Sr$_{2}$Cu$_{3}$O$_{4}$Cl$_{2}$ (space group I4/mmm); DFT (PBEsol) (remark: doubtful); magnetization M: 0.08 μ_B/atom
PbSnSe2 (space group R-3m), +2.4% uniaxial strain along [11-20]; HSE03+SOC; theoretical E$_{gap}$: 0.00 eV
YPb$_{2}$TaO$_{6}$ (space group Amm2), +1.5% axial strain in the [010] direction; PW91; effective mass of electrons: 0.44 m0
Cd3SeTe2 (space group C222); r2SCAN meta-GGA; average volume per atom: 29.5 Å3/atom
In$_{3}$GaP$_{4}$ (space group Amm2), ε$_{biax}$ = -0.75% in the (001) plane; HSE06@PBE; theoretical smallest valence-to-conduction band gap at the same k-point: 1.349 eV [lab value: In0.75Ga0.25P (P63mc): band gap 1.6 eV (nanostructure, 10 K, photoluminescence assigned to band-to-band emission)]
GeBi$_{2}$Sb$_{2}$Te$_{7}$ (space group P3m1), ε$_{biax}$ = +1.5% in the (0001) plane; DFT-LDA; total energy per atom referenced to zero strain: 3.040 meV/atom; ⟨σ$_{∥}$⟩ (tension positive): 1.110 GPa
magnesium hafnate (MgHfO$_{3}$) (space group R3c); DFT (PBE); calculated density: 7.195 g cm⁻³; mean nearest-neighbour distance: 2.044 Å; lattice parameter a: 5.294 Å; c-axis lattice parameter: 14.30 Å; Hf-site bond length averaged over the 6 nearest neighbours: 2.103 Å
CdHgS$_{2}$ (space group P3m1); SevenNet-l3i5 (machine-learned potential); average volume per atom: 26.7 Å3/atom
SrLaGaO4 (space group I4mm), +0.5% biaxial strain in the (110) plane; DFT (PBEsol); effective mass of electrons: 0.65 m0
InSbS$_{3}$, free-standing 2D crystal, fixed InSbSe$_{3}$ cell; DFT (PBEsol) (remark: doubtful); ionization potential (IP): 5.85 eV
ScBN$_{2}$ (space group P4/mmm); DFT (PBE) (remark: without LO-TO splitting); highest-frequency Γ mode without LO–TO splitting: 695 cm^-1
InAlN2 (space group P3m1), on the lattice of GaAlN2; GW (G₀W₀@PBE); theoretical E$_{gap}$: 1.78 eV [lab value: Al0.5In0.5N (alloy, wurtzite, P63mc): optical gap 2.56 eV (film, sputtered on sapphire, degenerate n-type 10^20-10^21 cm-3, Burstein-Moss shifted)]